DFT results

| Compound | Space group | System | Theory | Remark | Calculated direct gap Eg,dir [eV] | measured |
|---|---|---|---|---|---|---|
| SnGeSeTe | Pmc21 | -2% biaxial strain in the (100) plane | r²SCAN+rVV10 | - | 0.715 | - |
| CuBiSeCl₂ | #63 | +1.6% biaxial strain in the (001) plane | PBEsol+D3(BJ) | - | 0.493 | unstrained CuBiSeCl2 (Pnma): band gap = 1.33 eV (powder, 300 K, diffuse reflectance) |
| demicheleite-(Cl) (bismuth thiochloride) | #62 | - | PBE+D3 | - | 1.835 | band gap = 1.89 eV (SbSI type) |
| rock-salt NaF | Fm-3m | - | PBE0@PBE | - | 9.269 | band gap = 11.5 eV |
| Ag₂HfMoF₁₂ | #65 | at 6 GPa | LDA | doubtful: the gap is so narrow that the bands may be crossed or inverted | 0.028 | - |
| Al₂NP | #160 | +1.6% uniaxial strain along [1-100], other dimensions held | HSE06 | - | 0.243 | - |
| La2ScLuO6 | P3m1 | - | LDA | - | 3.593 | - |
| magnesium tin nitride (MgSnN₂) | #122 | - | GGA-PBE | - | 0.975 | MgSnN2 (alloy, Fm-3m): band gap = 2.3 eV |